{"formula": "LaVO4", "sg": "P21/c", "xc": "r²SCAN0", "remark": "without LO-TO splitting", "highest phonon wavenumber at q = 0 (without LO–TO splitting) [cm⁻¹]": 939, "experiment": "highest zone-centre phonon 874.1 cm⁻¹ (monoclinic monazite, powder, 300 K, Raman spectroscopy)"}
{"formula": "orthorhombic PdS2", "xc": "PBE", "length of lattice vector a [Å]": 5.492, "unit-cell edge length b [Å]": 5.585, "unit-cell edge length c [Å]": 8.806, "experiment": "a = 5.46, b = 5.541, c = 7.531 Å (diffraction, on the paper's own axes)"}
{"formula": "rhombohedral Bi", "sg": "R-3m", "xc": "rev-vdW-DF2, Reuss's bound, as under hydrostatic pressure", "bulk modulus B [GPa]": 32, "experiment": "bulk modulus 31.3 GPa (293 K)"}
{"formula": "Ba2BiInSe5", "sg": "Cmc21", "case": "on the r2SCAN+rVV10 structure", "xc": "r²SCAN+rVV10's gap plus its shift to 300 K, by r²SCAN's harmonic phonons, and in part a learned potential's expansion of a structure that it relaxed and DFT didn't", "calculated band gap E_g [eV]": 1.2, "experiment": "optical gap 1.4 eV (powder, 298 K, diffuse reflectance)"}
{"formula": "A15 Nb3Ge", "sg": "Pm-3n", "xc": "revTPSS", "length of lattice vector a [Å]": 5.114, "experiment": "a = 5.17 Å (A15, prepared from the melt, probably Ge-deficient)"}
{"formula": "GdRh", "sg": "Pm-3m", "xc": "r²SCAN+rVV10", "total magnetic moment per atom [μ_B/atom]": 3.5, "experiment": "GdRh (phase not stated): saturation moment per atom 3.3 μB (4.2 K)"}
{"formula": "CuSO4·5H2O", "sg": "P-1", "xc": "LDA", "length of lattice vector a [Å]": 5.837, "unit-cell edge length b [Å]": 5.872, "unit-cell edge length c [Å]": 10.429, "lattice angle α [deg]": 77.19, "lattice parameter β [deg]": 82.43, "unit cell angle ∠(a, b) [deg]": 72.76, "experiment": "a = 5.968, b = 6.096, c = 10.637 Å (single crystal, 100 K, single-crystal X-ray diffraction, on the paper's own axes)"}
{"formula": "2H-SnS2", "xc": "r²SCAN", "highest zone-center phonon frequency with LO-TO splitting [cm⁻¹]": 357}
{"formula": "Th3P4-type La3Se4", "xc": "PBE0", "heat of formation [eV per atom]": -2.3, "experiment": "formation enthalpy -1340 kJ/mol (298 K)"}
{"formula": "CrB", "sg": "Cmcm", "xc": "SCAN", "remark": "in its own antiferromagnetic order", "total magnetic moment per atom [μ_B/atom]": 0.0}
{"formula": "Ca2CuO3", "sg": "Immm", "xc": "PBE0", "mean atomic volume [Å³ per atom]": 12, "experiment": "volume 12.56 Å³/atom (diffraction)"}
{"formula": "fergusonite LaNbO4", "sg": "C2/c", "xc": "r²SCAN", "optical permittivity ε_opt": 4.41}
{"formula": "zinc-blende BeS", "sg": "F-43m", "xc": "BEEF-vdW, with its ensemble's spread", "heat of formation [eV per atom]": -1.1, "experiment": "formation enthalpy -56 kcal/mol (zincblende, 298.15 K, solution calorimetry)"}
{"formula": "TlAgSe2", "sg": "P-31m", "xc": "HSE06", "heat of formation [eV per atom]": 0.1}
{"formula": "CaMn2O4", "sg": "Pbcm", "xc": "PBE+D3", "mean atomic volume [Å³ per atom]": 11, "experiment": "volume 10.64 Å³/atom (2 K, diffraction)"}
{"formula": "spinel HgIn2S4", "xc": "revPBE+D3", "heat of formation [eV per atom]": -0.5}